DFT results

Calculations on O₆Sn₂Zr [Pnnm] with r²SCAN yield a volume of 12.4 Å³ per atom.

With r2SCAN+rVV10, we obtain for BaSrNH [P3m1] a volume of 20.9 Å³ per atom.

Calculations on InMg₃ [I4/mmm] with GGA-PBEsol yield a volume of 22.2 Å³ per atom.

With r2SCAN+rVV10, we obtain for Ca2Zn [Pnma] a volume of 32.2 Å³ per atom.

With r²SCAN, we obtain for LaMgNSe [P3m1] a volume of 21.8 Å³ per atom.

As measured, LiReO4 (P-1) has a volume of 14.47 Å³/atom (diffraction). With r²SCAN, we obtain for LiReO4 [Fd-3m] a volume of 13.6 Å³ per atom.

Experiment gives K2P2Pd (Cmcm) a volume of 26.05 Å³/atom (diffraction). With r²SCAN, we obtain for K₂P₂Pd [Cmcm] a volume of 27.5 Å³ per atom.

With r²SCAN, we obtain for AuCV₂ [P6₃/mmc] a volume of 12.4 Å³ per atom.